Simulation summary

monoclinic SrZnC$_{2}$N$_{4}$ (P2$_{1}$/m, monoclinic), neutral missing Sr atom (v$_{Sr}$), 32-atom cell / hybrid DFT (HSE06) (remark: doubtful) / calculated largest spacing between adjacent energy levels near the Fermi level: 3.704 eV / total spin magnetic moment of the cell: 2 Bohr magnetons
HgZn3Se4 (Pmn21) / optPBE-vdW / calculated largest spacing between adjacent energy levels near the Fermi level: 0.435 eV / calculated E$_{LUMO}$ − E$_{HOMO}$: 0.435 eV
tetragonal Al$_{5}$AsSb$_{4}$ (I-4, tetragonal) / DFT-LDA / calculated largest spacing between adjacent energy levels near the Fermi level: 1.265 eV / calculated E$_{LUMO}$ − E$_{HOMO}$: 1.265 eV
monoclinic In$_{3}$Ga$_{3}$Al$_{2}$P$_{8}$ (Pm, monoclinic), neutral In antisite on the Al site (In$_{Al}$) (site 2 of 2), 32-atom cell / GW (G₀W₀@r2SCAN) / calculated largest spacing between adjacent energy levels near the Fermi level: 1.954 eV / calculated E$_{LUMO}$ − E$_{HOMO}$: 1.954 eV
lacroixite (AlFNaO4P), neutral O self-interstitial, cell size N_atoms = 48 / hybrid DFT (HSE06) / calculated largest spacing between adjacent energy levels near the Fermi level: 7.297 eV / calculated E$_{LUMO}$ − E$_{HOMO}$: 7.297 eV
tetragonal TaO$_{2}$ (I4$_{1}$/a, tetragonal), Nb atom occupying a Ta lattice site (Nb$_{Ta}$), 1 in 8 / hybrid DFT (HSE06) / calculated largest spacing between adjacent energy levels near the Fermi level: 2.083 eV / calculated E$_{LUMO}$ − E$_{HOMO}$: 0.891 eV [experimental value: TaO2 (P42/mnm): band gap 0.3 eV (film, spectroscopic ellipsometry)]
trigonal SrMg$_{5}$Bi$_{4}$ (P-3m1, trigonal), neutral Mg antisite on the Sr site (Mg$_{Sr}$), 40-atom cell / PBE0 / calculated largest spacing between adjacent energy levels near the Fermi level: 0.828 eV / calculated E$_{LUMO}$ − E$_{HOMO}$: 0.828 eV
Ga5AlP2As4 (Pmm2), neutral Al-on-Ga antisite (site 4 of 5), 24-atom cell / hybrid DFT (HSE06) / calculated largest spacing between adjacent energy levels near the Fermi level: 1.986 eV / calculated E$_{LUMO}$ − E$_{HOMO}$: 1.986 eV
monoclinic LaTl$_{2}$BiSe$_{4}$ (P2/m, monoclinic), Sb atom occupying a Bi lattice site (Sb$_{Bi}$), 1 in 4 / SCAN+rVV10 / calculated largest spacing between adjacent energy levels near the Fermi level: 0.649 eV / calculated E$_{LUMO}$ − E$_{HOMO}$: 0.649 eV
rutile-type ZrO$_{2}$ (P4$_{2}$/mnm, tetragonal) / hybrid DFT (HSE06) / calculated largest spacing between adjacent energy levels near the Fermi level: 5.222 eV / calculated E$_{LUMO}$ − E$_{HOMO}$: 5.222 eV [experimental value: ZrO2 (P21/c): band gap 5.5 eV]
CsTaP2O8 (C2/m) / DD-RSH-CAM / calculated largest spacing between adjacent energy levels near the Fermi level: 7.679 eV / calculated E$_{LUMO}$ − E$_{HOMO}$: 7.679 eV
trigonal KGaPH (P3m1, trigonal), As atom occupying a P lattice site (As$_{P}$), 1 in 9 / hybrid DFT (HSE06) / calculated largest spacing between adjacent energy levels near the Fermi level: 2.592 eV / calculated E$_{LUMO}$ − E$_{HOMO}$: 2.592 eV
orthorhombic Mg$_{2}$CdZnTe$_{4}$ (Amm2, orthorhombic), In atom occupying a Cd lattice site (In$_{Cd}$), 1 in 4 / hybrid DFT (HSE06) / calculated largest spacing between adjacent energy levels near the Fermi level: 1.738 eV / calculated E$_{LUMO}$ − E$_{HOMO}$: 0.000 eV
hexagonal FrMnBr$_{3}$ (P6$_{3}$/mmc, hexagonal), Cl atom occupying a Br lattice site (Cl$_{Br}$), 1 in 18 / DD-r2SCANH (remark: not the ground state) / calculated largest spacing between adjacent energy levels near the Fermi level: 5.625 eV / calculated E$_{LUMO}$ − E$_{HOMO}$: 5.625 eV / total spin magnetic moment of the cell: 30 Bohr magnetons / maximum site-projected spin moment: 4.602 Bohr magnetons
CsNa2F3 (Immm), Br substituting for F (6-fold site), 1 in 15 / r2SCANh / calculated largest spacing between adjacent energy levels near the Fermi level: 6.531 eV / calculated E$_{LUMO}$ − E$_{HOMO}$: 6.531 eV
rhombohedral Zn$_{3}$Al$_{2}$Te$_{6}$ (R3, rhombohedral), neutral missing Al atom (v$_{Al}$) (site 2 of 2), 33-atom cell / DFT (PBEsol) (remark: doubtful: the moment doesn't fit the electron count, so bands are partly filled on this k-mesh) / calculated largest spacing between adjacent energy levels near the Fermi level: 1.382 eV / calculated E$_{LUMO}$ − E$_{HOMO}$: 0.000 eV